| Crystal | Space group | Case | measured | Functional | Remark | Calculated electronic band gap [eV] |
|---|---|---|---|---|---|---|
| CuGaSSe | No. 24 | lattice fixed to that of CuInSSe | unstrained CuGaSSe (I-42d): optical gap 1.92 eV (absorption) | PBE0 | - | 1.85 |
| MgBeSe2 | No. 115 | - | - | LAK | - | 3.66 |
| Cs2ThBr5I | No. 107 | - | - | HISS | - | 5.09 |
| V2Zn5Pt | No. 21 | - | - | v2-sregTM | - | 0.00 |
| Al5P3As2 | Imm2 | at 4 GPa | - | GW (G₀W₀@r²SCAN) | - | 2.05 |
| BaPdO3 | P63/mmc | - | - | PBE0 | - | 3.89 |
| ordered Cu2Te0.5Se2.5 | No. 87 | - | - | HSE06 | - | 0.00 |
| Li3NbS3Te | No. 160 | - | - | HSE06 | - | 3.10 |
| distrontium cuprate | No. 71 | -1.2% (001) biaxial strain | unstrained Sr2CuO3 (single-chain cuprate, Immm): band gap 1.5 eV | PBEsol | - | 0.00 |
| hexagonal zinc(II) selenide | - | at 2 GPa | ZnSe (wurtzite, P63mc) at ambient pressure: band gap 2.79 eV (300 K, direct, light polarized normal to c, photoconductivity) | LDA | - | 1.39 |
| ZrMoSe3Te | No. 156 | +1% (0001) biaxial strain | - | HSE06 | - | 0.00 |
| ScGaCO | No. 186 | - | - | PBEsol | - | 1.25 |
| Ga2NAs | No. 156 | -1% (0001) biaxial strain | - | HISS | - | 0.00 |
| CoBiS | Pmn21 | - | - | HSE06 | doubtful | 0.25 |
| CsRb3K2As2 | P3m1 | +1% uniaxial strain along [0001] | - | PBEsol | - | 0.00 |
| HfRhP | No. 189 | - | - | HSE06 | - | 0.00 |
| Al2Se5 | No. 12 | ε_[010] = -2%, uniaxial | - | r²SCAN+D3(BJ) | - | 1.69 |
| NaScAg2Cl6 | No. 146 | +0.75% (0001) biaxial strain | - | r²SCAN+D3(BJ)-ATM | - | 3.12 |
| Hf2Ti3VIn2C2 | Fmmm | - | - | HSE06 | - | 0.00 |
| Ta5Ti3C4 | No. 8 | - | - | HSE06 | - | 0.00 |
| MgSc2GeO6 | No. 146 | - | - | evGW0@r²SCAN | - | 7.22 |
| In3Al4P7 | No. 160 | +3.6% [1-100] uniaxial strain, lateral dimensions fixed | - | HSE06 | - | 1.96 |
| PtGeSi | No. 216 | - | - | r2SCAN | - | 0.00 |
| lutetium orthovanadate | No. 63 | - | LuVO4 (I41/amd): band gap 3.8 eV (single crystal) | PBEsol+DMFT | - | 4.07 |
| SrMn2Sb2 | No. 164 | -1% (0001) biaxial strain | - | HISS | not the ground state; doubtful: it relaxed to a cell whose proportions differ from the given one's by over 8% | 0.29 |
| Li2BiIO6 | Fm-3m | - | - | PBEsol | doubtful: two programs disagree under PBEsol | 1.04 |
| TiSi3C4 | P3m1 | - | - | HSE06 | - | 1.69 |
| SrZnAgSn2 | No. 119 | - | - | HSE06 | - | 0.00 |
| TaMnIrRh | No. 47 | - | - | PBEsol | - | 0.00 |
| ScGaAlN3 | No. 156 | ε_[1-100] = -1%, uniaxial | - | M06-SX | - | 2.83 |
| ordered Ba0.75Ca0.25Te | No. 65 | -2% (001) biaxial strain | - | HSE06 | - | 2.15 |
| Ba2HfPtO6 | Fm-3m | - | - | HSE06 | - | 3.26 |